Computed values

Crystal	Space group	Method	Volume [Å³ per atom]	expt.
wurtzite Si0.5Ge0.5	P6_3mc, no. 186	DFT (PBEsol)	21	-
Co2Al3	C2/m, no. 12	PET-OMat-S (machine-learned potential)	13	-
CoCu2	P-3m1, no. 164	EAM (force field)	12	-
Rb2CdI4	I4/mmm, no. 139	DFT (PBEsol)	44	-
Al4Ni3Ag	R-3m, no. 166	SevenNet-0 (machine-learned potential)	14	-
BN	P-6m2, no. 187	rVV10	9	BN (F-43m): volume 5.91 Å³/atom (diffraction)
TaSe4	P4/mcc, no. 124	DFT (PBE)	23	-
PdSe	P4_2/mmc, no. 131	MACE-MPA-0 (machine-learned potential)	23	PdSe (P42/mbc): volume 19.50 Å³/atom (153 K, diffraction)
GaAl2AsSb2	P3m1, no. 156	DFT (PBE)	28	-
NaLiNb2O6	R3, no. 146	DFT (PBE)	12	-
PaSO	F-43m	DFT (PBEsol)	18	-
GeSi2N4	Pm, no. 6	DFT (PBEsol)	11	-
Cs2LiGaHF5	Cm	DFT (PBEsol)	17	-
Al4PAs2Sb	Cm, no. 8	SevenNet-0 (machine-learned potential)	24	-
Sb6Te5Se	P3m1, no. 156	DFT-LDA	30	-
ordered AlSb0.25P0.75	P-43m, no. 215	PBE+D3(BJ)	22	-
rock-salt YS	Fm-3m	DFT (PBE)	21	volume 20.65 Å³/atom (diffraction)
CuAgIn2Se4	I-4, no. 82	PET-OMAD-S (machine-learned potential)	26	-
Sn2SiGeO8	Pm, no. 6	SevenNet-0 (machine-learned potential)	11	-
Mg2GeSiN4	P21	DFT (PBEsol)	11	-
SrCaPbSnO6	Cm, no. 8	SevenNet-0+D3(BJ) (machine-learned potential)	14	-
GaB3N2P2	Cm, no. 8	r2SCAN meta-GGA	11	-
Mg6Zn2Te7Se	Imm2	r2SCAN meta-GGA	26	-
cubic ScN	-	r2SCAN meta-GGA	11	volume 10.94 Å³/atom (diffraction)